Computed values

With r²SCAN, we obtain for hexagonal Li3Pd2H3 in P63/mmc an E_f of -0.34 eV atom⁻¹.
With HSE06, we obtain for trigonal TlZn3RhSe5 in P3m1 (remark: with spin-orbit coupling) an energy relative to competing phases of 31 meV per atom.
Calculations on tetragonal AuInGa2As2Te2 in P-4m2 with r²SCAN yield a shear modulus of 25 GPa and a Young's modulus (Y) of 66 GPa.
With r²SCAN, we obtain for tetragonal MgZnSi2P4 in I-4 a volumetric mass density of 2.82 g/cm3, an energy relative to competing phases of 16 meV per atom and a cohesive energy per atom of 3.71 eV atom⁻¹.
Calculations on wurtzite HgS with r2SCAN+rVV10 yield an E_f of -0.20 eV atom⁻¹. Experiment gives HgS (phase not stated) a formation enthalpy of -58.2 kJ/mol (298 K).
Calculations on zinc-blende MnAs with r²SCAN yield a bulk elastic modulus of 61 GPa. Experimentally, MnAs (P63/mmc) has a bulk modulus of 28.8 GPa (single crystal, Reuss value from compliances measured by Dörfler and Bärner).
Calculations on ilmenite-type ZnTiO3 with HSE06 yield a magnetic moment per atom of 0.00 μ_B/atom.
With r²SCAN, we obtain for orthorhombic Mg3Zr4Si2 in Amm2 a volumetric mass density of 4.37 g/cm3, an energy relative to competing phases of 230 meV per atom, a cohesive energy per atom of 4.46 eV atom⁻¹ and a DOS at the Fermi level of 0.59 per eV per atom.
With r²SCAN, we obtain for triclinic MoSb2Te (001) in P-1 an E_surf of 0.42 J m⁻².
Calculations on rhombohedral Rb2Ba4Mn5TeO18 in R-3m with r2SCAN+U yield a bulk elastic modulus of 103 GPa.
Calculations on Li substituting for Mg (Li_Mg) in tetragonal Mg3B2N4 in P42/nnm with r2SCAN, against HSE06's band edges yield an E_A − E_V of 1.66 eV and a depth of the deepest CTL from the closest band edge of 1.66 eV.
With r²SCAN, we obtain for monoclinic Cu6PtO8 in P2/m (remark: the magnetic order is undecided) a maximum local magnetic moment of 0.54 μB, a spontaneous magnetization of 0.01 T and a spin polarization ratio at the Fermi energy (absolute value) of 5 %.
With r2SCAN+rVV10, we obtain for triclinic TlIn7Te8Se4 in P1 a bulk elastic modulus of 24 GPa.
With r²SCAN, we obtain for hexagonal Rb2Si4O9 in P63/m a bulk elastic modulus of 101 GPa.
With r²SCAN, we obtain for orthorhombic LaNiInH2 (131) in Amm2 (NM calculation) an E_surf of 0.85 J m⁻².
With HSE06, we obtain for orthorhombic HgTe in Pnma a calculated min. direct gap of 1.40 eV. As measured, HgTe (F-43m) has a band gap of 0 eV (a semimetal, at an unstated temperature).
With r2SCAN+rVV10, we obtain for KIr2ZnGe2 in P4/nmm a volumetric mass density of 7.99 g/cm3, an energy relative to competing phases of 28 meV per atom, a cohesive energy per atom of 4.62 eV atom⁻¹ and a DOS at the Fermi level of 0.26 per eV per atom.
With GGA-PBEsol, we obtain for ScRhZrRuTe2 in R3m an E_f of -0.91 eV atom⁻¹.
With an optimally tuned hybrid (PBE-based), we obtain for monoclinic Sn3O4F4 in C2/c a tuned short-range Hartree–Fock exchange fraction of 25.3 % and a position variance ⟨r²⟩ − ⟨r⟩² of the tuning Wannier function of 0.89 Å².
With r2SCAN+rVV10, we obtain for rhombohedral GeAs2O7 in R-3c an E_f of -1.44 eV atom⁻¹.
Calculations on N substituting for O (N_O) in monoclinic CaSiO3 in C2/c with r2SCAN, against HSE06's band edges yield a donor energy level below the bottom of the conduction band of 5.49 eV, an E_A − E_V of 2.08 eV and a N defect level depth (deepest level) of 2.08 eV.
Calculations on cubic Cu3In3Al2As2Se6 in I-43m with HSE06 yield a calculated min. direct gap of 1.38 eV.
With r²SCAN, we obtain for monoclinic Gd8Si4O19 in P21 a shear modulus of 62 GPa and a Young's modulus (Y) of 162 GPa.
Calculations on orthorhombic ZnInGa2As3Te in Cmc21 with r²SCAN yield a magnetic moment per atom of 0.00 μ_B/atom.
Calculations on Dy2O3 in R-3m with GGA-PBEsol yield a shear modulus of 43 GPa and a Young's modulus (Y) of 118 GPa. Experimentally, Dy2O3 (Ia-3) has a shear modulus of 65 GPa (ceramic, 298 K, extrapolated to zero porosity) and a Young's modulus of 169.1 GPa (polycrystal, sonic resonance).
Calculations on rhombohedral Ti4Mo2CoAl in R-3m with r²SCAN (remark: the magnetic order is undecided) yield a maximum local magnetic moment of 0.73 μB, a spontaneous magnetization of 0.01 T, a spin polarization ratio at the Fermi energy (absolute value) of 6 % and an energy of the lowest non-ferromagnetic order relative to the ferromagnetic state of -0.2 meV per magnetic atom.
Calculations on monoclinic Ca9Y2O12 in C2/m with HSE06 yield a volumetric mass density of 3.70 g/cm3.
Calculations on orthorhombic Li2CdGeSe2S2 in Pmn21 with HSE06+D3 yield an E_f of -0.94 eV atom⁻¹.
With r2SCAN+U, we obtain for TlCa7YCu7F32 in P2 a calculated min. direct gap of 1.82 eV.
Calculations on triclinic Hg2Mo3I7Br in P-1 with r2SCAN+rVV10 yield a volumetric mass density of 6.31 g/cm3, an energy relative to competing phases of 32 meV per atom and a cohesive energy per atom of 2.80 eV atom⁻¹.
With HSE06, we obtain for rhombohedral Ga2O3 in R-3m a calculated min. direct gap of 4.25 eV. When Ga2O3 (β, C2/m) is measured, the smallest direct gap is 4.9 eV (ARPES).
With r²SCAN, we obtain for rhombohedral Ru3Pt2 (0001) in R3m a workfunction of 5.39 eV.